Calculated properties

| crystal | space group | system | method | calculated direct band gap [eV] | lab value |
|---|---|---|---|---|---|
| wurtzite aluminium antimonide (11-20) | - | 6.5 Å thick | r2SCAN | 1.205 | bulk AlSb (phase not stated): smallest direct gap 2.3 eV (0 K, at zone centre) |
| MoSeTe | Cm | sheet, number of layers: 1 | HSE06 | 1.870 | - |
| In3AlP4 (11-20) | P3m1 | 8.1 Å thick | PBEsol+D3 | 1.872 | In3AlP4 (alloy, P63mc): band gap 2.05 eV (nanostructure, 300 K, cathodoluminescence) |
| Nb3Br8 | R-3m | sheet, 2 layers | HSE06 | 0.330 | bulk Nb3Br8 (layer-dimerized low-temperature phase, R-3m): optical gap 0.37 eV (single crystal, FTIR transmission spectroscopy) |
| Ca3BN3 | P4/mmm | - | PBEsol | 0.478 | - |
| ScN (scandium(III) nitride) | - | (001) film, ≈11-Å-thick layer | HSE06 | 1.024 | - |
| WMoTe4 | C2/m | - | HSE06@PBE | 1.338 | - |
| Sb4Te5Se | Cm | (010) surface, 8.5 Å film | r2SCAN | 1.010 | - |
| CaHF (calcium fluoride hydride) | F-43m | - | HSE06 | 6.670 | - |
| wurtzite copper monochloride | P6_3mc | - | PBE | 0.540 | CuCl (F-43m): band gap 3.4 eV (4 K) |
| α-germanium(II) telluride (11-20) | - | 8.3 Å thick | HSE06@PBE | 1.031 | - |
| wurtzite zinc(II) sulfide (10-10) | P6_3mc | 9.8 Å thick | PBE0@PBE | 4.261 | bulk ZnS (2H, P63mc): band gap 3.91 eV (2 K, gap at Gamma) |
| Al2B3P5 | Cm | (010) surface, 3.4 Å film | HSE06@PBE | 2.444 | - |
| InAl4P3As2 | Cm | - | PBE | 1.444 | - |
| Sc3Al2N5 | C2/m | - | optB88-vdW | 1.482 | - |
| SnGeO4 | Cmmm | - | PBE | 0.760 | - |
| In2ScAlN4 | Cm | - | HSEsol | 2.102 | - |
| HfSiO4 (hafnium(IV) silicate) | Pmn2_1 | (100) surface, 4.5 Å thick | HSE06@PBE | 4.864 | - |
| Sb2SeTe2 | R3m | sheet, number of layers: 3 | PBE0@PBE | 0.657 | bulk Sb2SeTe2 (R-3m): band gap 0.34 eV (296 K, optical transmission) |
| Bi2Te2Se | R-3m | sheet, 1 layer | PBE+D3(BJ) | 1.255 | bulk Bi2Te2Se (R-3m): band gap 0.3 eV |
| YScN2 (010) | C2/m | 8.3 Å thick | LDA | 0.244 | - |
| zinc-blende GaAs | F-43m | (110) surface, 16.3 Å film | revPBE+D3 | 0.890 | bulk GaAs (F-43m): band gap 1.43 eV (bulk) |
| InTe | R3m | sheet, 2 layers | PBE0@PBE | 2.128 | InTe (P63/mmc): band gap 1.8 eV (film, 2 layers, scanning tunnelling spectroscopy) |
| 3C-SiC | F-43m | (110) surface, 7.7 Å film, hydrogen-capped | PBE | 2.191 | bulk SiC (3C, F-43m): smallest direct gap 5.8 eV (X5v-X1c critical point transition, assigned with band calculation, reflectivity) |
| r-BN | R3m | sheet, 2 layers | HSE06 | 5.950 | BN (hexagonal layered, P63/mmc): smallest direct gap 6.36 eV (film, 300 K, photocurrent excitation spectroscopy) |
| Cu2GaAlO4 | P-3m1 | - | revPBE+D3(BJ) | 1.989 | - |
| GeZrO4 (010) | Cmmm | 13.4 Å thick | r2SCAN+rVV10 | 1.741 | - |
| Li2O (dilithium oxide) | Fm-3m | (111) surface, 7.9 Å thick | r2SCAN | 3.405 | - |
| Sn2SSe3 | Pc | sheet, number of layers: 2 | HSE06@PBE | 1.556 | - |
| Ga6TeSe3S2 | Cm | sheet, number of layers: 1 | PBE+D3(BJ) | 1.979 | - |
| GeSi2N4 (010) | P2_1/m | 6.0 Å thick | HSE06@PBE | 2.958 | - |
| InGaSe2 | Pm | - | r2SCAN+D3(BJ)-ATM | 0.909 | - |